{"formula": "CoFe3Cu", "sg": "P2/m", "xc": "AM05", "net magnetization [Bohr magnetons per atom]": 1.72}
{"formula": "Pd6FeCoAg4", "sg": "I4/mmm", "xc": "PBEsol+SOC", "remark": "not the ground state", "net magnetization [Bohr magnetons per atom]": 0.51}
{"formula": "VRh2Sn", "sg": "I4/mmm", "xc": "rSCAN", "net magnetization [Bohr magnetons per atom]": 0.47}
{"formula": "NiMoO3", "sg": "R-3", "case": "(0001) in-plane biaxial strain of +2%", "xc": "r2SCAN+rVV10", "net magnetization [Bohr magnetons per atom]": 0.20}
{"formula": "CrRh2Sn", "sg": "I4/mmm", "xc": "revTPSS", "net magnetization [Bohr magnetons per atom]": 0.00}
{"formula": "Ba2SrNiO4", "sg": "C2/c", "xc": "SOGGA", "net magnetization [Bohr magnetons per atom]": 0.25}
{"formula": "Heusler FeCo2Ge", "case": "+1.2% uniaxial strain parallel to [110]", "xc": "LAK", "net magnetization [Bohr magnetons per atom]": 1.50, "expt.": "unstrained FeCo2Ge (L2_1, Fm-3m): saturation moment per atom = 1.43 μB"}
{"formula": "L10 CoPt", "case": "+1% uniaxial strain parallel to [001]", "xc": "LDA+SOC", "net magnetization [Bohr magnetons per atom]": 1.04, "expt.": "unstrained CoPt (P4/mmm): net moment = 1.2 μB/atom"}